optB88-vdW gives the (100) surface of Ca3PdZn8 in C2/m (13.1 Å film) a density of states within about 0.2 eV of the Fermi energy of 0.417 states/eV per atom.

r²SCAN gives a neutral vanadium-on-Ag antisite defect in KAg₂FeV₂O₈ in P3̄ (42-atom supercell, referenced to the pure elements) (remark: not the ground state; doubtful) a ΔE_f of -2.63 eV.

GGA-PBEsol gives Ge substituting for O (4-fold site) in BaZrO3 in I4/mcm (1 in 24) a total magnetic moment per cell of 2 μB and a largest local spin magnetic moment μ_spin of 0.652 μB.

PET-MAD-S 1.6 (machine-learned potential) predicts that a neutral Cu vacancy (next to 2 Ag, 8 Cu and 2 Ir) in IrAgCu6 in P4/mmm (32-atom cell, from the pure elements) has a ΔE_f of 1.29 eV.

HISS predicts that intermetallic Ag₅Cu in P4/mmm has a density of states within about 0.2 eV of the Fermi energy of 0.230 states/eV per atom.

TM predicts that the (001) surface of PtCu in I41/amd (9.5 Å film) has a theoretical energy gap of 0.00 eV.

r²SCAN gives InAlPSb in P3m1 a theoretical energy gap of 0.43 eV.

r²SCAN predicts that intermetallic W₂Ru₃Ir₃ in Pm has a unit-cell parameter a of 5.465 angstrom, a lattice parameter b of 4.369 angstrom and a c-axis length of 5.483 angstrom.

Experiment gives Cr (Im-3m) a work function of 4.5 eV (approximate). GGA-PBEsol gives the (311) surface of Cr in Im-3m (11.5 Å film) a work function Φ of 4.16 eV.

GGA-PBEsol gives a (100) slab of orthorhombic perovskite LaVO₃ (t_film = 5.5 Å) (remark: not the ground state) a work function Φ of 3.00 eV.

HSE predicts that a (101̄0) slab of lithium cerium antimonide Li₃CeSb₂ in P3̄m1 (t_film = 11.8 Å) has an IP of 4.05 eV.

Experiment gives Th3N4 (R-3m) a band gap of 1.7 eV. DSH gives Th3N4 in R-3m a theoretical widest band gap in the vicinity of the Fermi level of 2.609 eV and a theoretical HOMO-LUMO gap of 2.609 eV.

r²SCAN gives a neutral Zr-on-Ni antisite defect (site 4 of 4) in intermetallic Zr₂FeNi₉ in P4/mmm (supercell of 48 atoms) a density of states within about 0.4 eV of the Fermi energy of 0.420 states/eV per atom, a spin polarisation in the vicinity of the Fermi level of -33.75 %, a total magnetic moment per cell of 18.62 μB and a largest local spin magnetic moment μ_spin of 3.320 μB.

GGA-PBEsol predicts that AuAlS2 in C2/m has an average volume per atom of 19.1 Å³ per atom.

LDA gives substitutional In on the Mg site in intermetallic Ba₂MgBi₂ in C2/c (substituted fraction x = 1/6) a theoretical widest band gap in the vicinity of the Fermi level of 0.378 eV and a theoretical HOMO-LUMO gap of 0.000 eV.

PET-OMat-S (machine-learned potential) gives a neutral P vacancy defect (site 1 of 2) in In₃P₂As in P6₃mc (36-atom supercell, referenced to the pure elements) a ΔE_f of 2.16 eV.